{"compound": "SrBiSbSnO6", "space_group": "#146", "method": "B1WC", "remark": "doubtful: it includes the strain energy of another functional's geometry", "energy of mixing from SrBi2SnO6 and SrSb2SnO6 in the R3 structure [meV/atom]": 32.58}
{"compound": "Mg3ZnO2S2", "space_group": "C2", "method": "r2SCAN+rVV10", "energy of formation [eV per atom]": -1.98}
{"compound": "In4AlPAs4", "space_group": "#119", "method": "PBEsol", "computed band gap [eV]": 0.18}
{"compound": "In2AlP3", "space_group": "#156", "method": "r²SCAN", "lowest optical phonon at the zone centre (negative if imaginary) [cm⁻¹]": 52.13, "mean lattice thermal conductivity at 300 K [W/(m K)]": 33.43, "lattice thermal conductivity across the c axis at 300 K [W/(m K)]": 36.55, "lattice thermal conductivity along the c axis at 300 K [W/(m K)]": 27.19, "mean lattice thermal conductivity at 300 K with a single isotope of each element [W/(m K)]": 33.56}
{"compound": "Cs3RbS2", "space_group": "#115", "system": "P = 1.5 GPa", "method": "PBE0-1/3", "computed smallest direct gap [eV]": 4.286}
{"compound": "BN", "space_group": "F-43m", "system": "+1.5% shear strain between [110] and [001]", "method": "HSE06+BSE", "refractive index at 589 nm with excitons": 2.249, "measured": "unstrained BN (cubic, F-43m): refractive index = 2.12"}
{"compound": "CsScS2", "space_group": "P63/mmc", "method": "HISS", "volume [Å³ per atom]": 25.6}
{"compound": "W4TeSe7", "space_group": "#8", "method": "rVV10", "remark": "doubtful", "mean electron mass [electron masses]": 0.54}
{"compound": "Hf4NiZn", "space_group": "Cmmm", "method": "BLYP", "density of states within about 0.2 eV of the Fermi level [states/eV per atom]": 0.557}
{"compound": "YInSi2O7", "space_group": "#5", "method": "LDA", "energy of formation [eV per atom]": -3.05}
{"compound": "GdCo3B2", "space_group": "P6/mmm", "method": "HSE06", "volume [Å³ per atom]": 10.8, "measured": "volume = 11.15 Å³/atom (diffraction)"}
{"compound": "Y3RuAu2", "space_group": "#123", "method": "HSE06", "energy of formation [eV per atom]": -0.78}
{"compound": "InGa2AlSb4", "space_group": "I-42m", "method": "SevenNet-0 (machine-learned potential)", "energy of formation [eV per atom]": -0.14}
{"compound": "ZrNb3C4", "space_group": "#221", "method": "PBEsol", "energy of formation [eV per atom]": -0.71}
{"compound": "Sb2AlP2As", "space_group": "#164", "method": "PBEsol", "remark": "without LO-TO splitting", "top optical phonon [cm⁻¹]": 250}
{"compound": "ZnCdHg2SeTe3", "space_group": "Pmm2", "method": "rev-vdW-DF2", "energy of formation [eV per atom]": -0.25}